Calculated properties

bismuth antimonide in R3m / r2SCAN / volume 34.2 A^3/atom
Nb₂CoCuSn₂ in P3m1 / PET-OMat-S (machine-learned potential) / volume 17.2 A^3/atom
ordered Ga₀.₅Al₀.₅N in P3m1 / PBEsol / volume 10.9 A^3/atom
ordered Sc₀.₅Al₀.₅N in P3m1 / PBE / volume 12.6 A^3/atom
ErNbO4 in I-4m2, -2% biaxial strain in the (001) plane / PBEsol / volume 14.2 A^3/atom
CsCl-type MnRh / r2SCAN / volume 14.0 A^3/atom [lab value: volume = 14.20 Å³/atom (diffraction)]
potassium cobalt trifluoride in P4/mmm, uniaxial [110] strain of +1.6% / PBEsol / volume 13.1 A^3/atom [lab value: unstrained KCoF3 (Pm-3m): volume = 13.49 Å³/atom (diffraction)]
LiBi in P4/mmm, uniaxial [100] strain of +2.4% / PBEsol (remark: doubtful: the k-mesh, or the interpolation on it, may be too coarse) / volume 23.1 A^3/atom
Sc₃AlO₆ in R3 / PBEsol / volume 10.7 A^3/atom
ordered Cd₀.₂Hg₀.₈S in R3m / PBEsol / volume 25.3 A^3/atom
BiSb₃Se₄Te₂ in Pm, under biaxial strain of +3% in the (001) plane / PBE+D3 / volume 30.8 A^3/atom
LiNbSe₃ in P4mm / r²SCAN+rVV10 / volume 29.0 A^3/atom
ordered Al₀.₂₅In₀.₇₅N in Imm2 / PBE+D3(BJ) / volume 14.1 A^3/atom
GeHg2SnO5 in P3m1 / r²SCAN+D3(BJ) / volume 14.5 A^3/atom
silver lead diphosphate in P1̄ / SevenNet-l3i5 (machine-learned potential) / volume 14.9 A^3/atom [lab value: volume = 14.17 Å³/atom (diffraction)]
C₃Si₅ in Amm2 / PBEsol / volume 12.4 A^3/atom